DFT results

## Ta3Ni4 (I4/mmm), +0.8% biaxial strain in the (110) plane
DFT-HSE06 results
calculated band gap: 0.00 eV

## CdCl₆In₂Mg (R3, rhombohedral)
HSE12 results
calculated smallest direct gap: 4.488 eV

## PbMoO4 (I41/a), at 16 GPa
DFT-PBEsol results
mean electron effective mass: 0.84 m_e

## AgCu (P4/mmm, tetragonal), ε = +2% along [100], all other strain components zero
LAK results
density of states within about 0.2 eV of the Fermi level: 0.272 states/eV per atom

## FrK2Ag3Sb2 (R-3m)
DFT-r2SCAN results
formation energy: -0.43 eV/atom

## OZn (R3m, rhombohedral)
DFT-PBEsol results
hole mass (harmonic mean over directions): 0.384 m_e
measured: OZn (wurtzite, P63mc): hole mass 0.6 m_e (298 K)

## Li₂Rb₂Se₄Zr (C222, orthorhombic)
DFT-r2SCAN results
volume: 30.3 Å³/atom

## V3S2Te4 (P3m1), spins alternating (11-20) planes
rev-vdW-DF2 results
density of states within about 0.4 eV of the Fermi level: 0.935 states/eV per atom
largest spin moment on one atom: 0.304 μB
energy relative to the ferromagnetic start: 20.42 meV per V atom

## CdHg2Zn2S5 (R3m)
DFT-HSE06 results
mean electron effective mass: 0.14 m_e

## Mg₃S₂Te₃Zn₂ (Imm2, orthorhombic)
DFT-r2SCAN results
elastic Debye temperature: 240.6 K

## AgCuF₃ (Pm3̄m, cubic)
DFT-PBEsol results
formation energy: -1.18 eV/atom

## FeRh₂Ti₃ (P4/mmm, tetragonal)
DFT-PBEsol results
density of states within about 0.2 eV of the Fermi level: 0.921 states/eV per atom

## InO₆Sc₃ (Cm, monoclinic), keeping the InGa₃O₆ lattice
TPSS results
mean electron effective mass: 0.70 m_e

## Ni₂PdPtSi₄Zr₄ (Pm, monoclinic)
DFT-HSE06 results
mean electron effective mass: 0.71 m_e

## CaFeNiSi2 (F222)
vdW-DF2 results
density of states within about 0.4 eV of the Fermi level: 0.565 states/eV per atom

## As₂SSe₂ (C2/m, monoclinic)
MN12-SX results
reflectance at 589 nm: 42.79 %
refractive index at 589 nm: 4.564
extinction coefficient at 589 nm: 0.977
refractive index at 193 nm: 1.284
extinction coefficient at 193 nm: 2.202
measured: As2SSe2 (amorphous): refractive index 2.7 (at 1550 nm)

## Cs₂LuS₄Sc (R3̄m, rhombohedral)
DFT-HSE06 results
calculated smallest direct gap: 3.529 eV
shear modulus (Hill average): 29.37 GPa
Young's modulus (Hill average): 72.97 GPa
elastic constant C11: 88.80 GPa
elastic constant C12: 25.29 GPa
elastic constant C13: 24.25 GPa

## Co₃Rh (Imm2, orthorhombic)
DFT-PBEsol results
orbital moment of the most magnetic element: 0.079 μB
shear modulus (Hill average): 118.7 GPa
Young's modulus (Hill average): 305.8 GPa
Poisson's ratio (Hill average): 0.288
longitudinal speed of sound in a polycrystal: 6.253 km/s
transverse speed of sound in a polycrystal: 3.409 km/s

## AgAu₆In₂ (C2/m, monoclinic)
DFT-HSE06 results
calculated band gap: 0.00 eV

## Au₂CoSc₃ (P4/mmm, tetragonal)
TPSS results
density of states within about 0.2 eV of the Fermi level: 0.644 states/eV per atom
spin polarisation near the Fermi level: 12.89 %
largest spin moment on one atom: 1.036 μB

## fluorite-type PtSn₂, biaxially strained by +0.75% in the (111) plane
DFT-r2SCAN results
density of states within about 0.2 eV of the Fermi level: 0.319 states/eV per atom
mean Fermi velocity: 9.263 10⁵ m/s
energy relative to the unstrained cell: 0.998 meV/atom
mean in-plane stress, positive in tension: 0.982 GPa

## BaHf₂O₆Sn (Fm3̄m, cubic)
DFT-HSE06 results
density: 8.253 g/cm³
mean distance to the nearest neighbour: 2.245 Å
lattice constant a: 8.294 Å
mean distance from the Sn site to its 12 nearest neighbours: 2.933 Å

## MgSiO3 (Pbca)
PET-OMat-S (machine-learned potential) results
volume: 10.8 Å³/atom
measured: volume 10.42 Å³/atom (diffraction)

## SbTi (P2₁3, cubic)
TM results
volume: 19.1 Å³/atom
measured: SbTi (P63/mmc): volume 22.91 Å³/atom (diffraction)